Computed values

LaBi2O4Br (#123) by r2SCAN meta-GGA -> heat of formation -2.12 eV per atom
Y2Cu2O5 (#12) by r2SCAN+U -> heat of formation -2.49 eV per atom [experiment: Y2Cu2O5 (Pna21): formation enthalpy -2210 kJ/mol (powder, 298.15 K)]
Au4BiSb (#216) by r2SCAN meta-GGA -> heat of formation 0.08 eV per atom
Y6Rh2Sn (Immm) by r2SCAN meta-GGA -> heat of formation -0.68 eV per atom
ordered Cs0.375Rb0.5Na0.125Br (#166) by r2SCAN+rVV10 -> heat of formation -1.94 eV per atom
Rb2LaThS4 (#10) by r2SCAN+rVV10 -> heat of formation -2.05 eV per atom
Ca2Pd3P4 (#139) by r2SCAN meta-GGA -> heat of formation -0.79 eV per atom
KMn(HSO4)(SO4)·2H2O (#1) by r2SCAN+U -> heat of formation -1.58 eV per atom
LiTiBr4 (#10) by r2SCAN+U+rVV10 -> heat of formation -1.54 eV per atom
Fe3CoRh12 (P4/mmm) by r2SCAN meta-GGA -> heat of formation -0.07 eV per atom
VCoAs (#62) by r2SCAN meta-GGA -> heat of formation -0.44 eV per atom
CaIn2Sn2 (#63) by r2SCAN meta-GGA -> heat of formation -0.26 eV per atom